First-principles data

Rb$_3$InS$_3$ in C2/m, monoclinic, neutral vacant Rb site (Va$_\text{Rb}$) (next to 6 S), 28-atom cell | PBEsol | average outward displacement of the defect's nearest neighbors: 0.171 Å | maximum displacement of a host atom from its unrelaxed position: 0.474 Å
CuO in P4$_2$/mmc, tetragonal, F incorporated on the O sublattice (F$_\text{O}$), 1 in 16 | rev-vdW-DF2 | near-Fermi-level density of states (DOS, window half-width ≈ 0.4 eV): 0.610 states/eV per atom
CoPt$_2$Ni in Pmmm, orthorhombic, (110) facet, 6.5 Å film | PBE | near-Fermi-level density of states (DOS, window half-width ≈ 0.2 eV): 1.359 states/eV per atom | near-E$_F$ spin polarization: -67.19 % | largest atomic spin magnetic moment: 2.046 Bohr magnetons
cubic spinel CdIn$_2$O$_4$, neutral vacant Cd site (Va$_\text{Cd}$), 28-atom cell | PBE+D3(BJ) | calculated largest gap near E$_F$: 0.991 eV | calculated energy of the lowest unoccupied state relative to the highest occupied state: 0.021 eV
ordered CuAl$_{0.5}$Ga$_{0.5}$S$_2$ in I-4, tetragonal, neutral Cu-on-Al antisite defect (Cu$_\text{Al}$), 32-atom cell | r²SCAN | average outward displacement of the defect's nearest neighbors: 0.002 Å | maximum displacement of a host atom from its unrelaxed position: 0.090 Å
body-centered tetragonal Sn in I4/mmm, tetragonal | r²SCAN | near-Fermi-level density of states (DOS, window half-width ≈ 0.4 eV): 0.518 states/eV per atom
In$_2$AlAsSb$_2$ in P3m1, trigonal, Cd incorporated on the Al sublattice (Cd$_\text{Al}$), 1 in 4 | LDA (remark: doubtful: it includes the strain energy of another functional's geometry) | substitution energy E$_{sub}$: 0.5 eV
Zr$_2$TiPtSi$_4$ in Pm, monoclinic, neutral Pt-on-Si antisite defect (Pt$_\text{Si}$) (next to 2 Pt, 3 Si, 1 Ti and 4 Zr), 32-atom cell, from the pure elements | r²SCAN | formation enthalpy: -0.9 eV
CrSi$_2$ in I4/mmm, tetragonal, (110) facet, 6.5 Å film | r²SCAN (remark: doubtful) | near-Fermi-level density of states (DOS, window half-width ≈ 0.2 eV): 0.819 states/eV per atom
wurtzite MgSe in P6$_3$mc, hexagonal | LDA | bulk modulus B$_0$: 50 GPa; vs measured: MgSe (Fm-3m): bulk modulus 62.8 GPa (powder, energy-dispersive X-ray diffraction under pressure)
BiSbSe$_2$Te in P2/m, monoclinic | PBE+D3(BJ) | electron effective mass: 0.11 mₑ
MnTiP$_2$ in P-3m1, trigonal, Se incorporated on the P sublattice (Se$_\text{P}$), 25% Se | PBE | near-Fermi-level density of states (DOS, window half-width ≈ 0.4 eV): 0.702 states/eV per atom | near-E$_F$ spin polarization: -20.01 % | net spin magnetization integrated over the cell: 5.676 Bohr magnetons | largest atomic spin magnetic moment: 2.767 Bohr magnetons
TlBi in F-43m, cubic, (110) facet, 4.8 Å film | PBEsol | calculated lowest direct bandgap: 0.740 eV
chalcopyrite CuTlSe$_2$, (110) facet, 8.3 Å film | PBE+D3(BJ) | ionization energy: 4.9 eV
InGaO3 in R3c | PW91 | volume: 11 Å3/atom; vs measured: InGaO3 (P63/mmc): volume 11.42 Å³/atom (diffraction)
YNbO$_4$ in P2/c, monoclinic, neutral vacant O site (Va$_\text{O}$) (4-fold site), 24-atom cell | HSE06@PBE | calculated largest gap near E$_F$: 3.119 eV | calculated energy of the lowest unoccupied state relative to the highest occupied state: 1.878 eV; vs measured: undoped YNbO4 (monoclinic fergusonite, C2/c): band gap 4.55 eV (powder, UV-vis diffuse reflectance)